rocksalt lanthanum monotelluride; BLYP; average volume per atom: 36 Å³/atom [lab value: volume = 33.32 Å³/atom (diffraction)]
hexagonal InSc$_{3}$ (P6$_{3}$/mmc, #194); r²SCAN+rVV10; net magnetic moment μ: 0.5 μ_B/atom [lab value: net moment = 0.0338 μB/atom (extrapolated to 0 K, by magnetisation measurements)]
ThCr2Si2-type Pd$_{2}$LaAs$_{2}$; HSE06+D3; unit-cell parameter a: 4.240 angstrom; unit-cell edge length c: 10.207 angstrom
Co2TiSi (Fm-3m); GGA-PBE; m$_{spin}$(Ti): 0.01 Bohr magnetons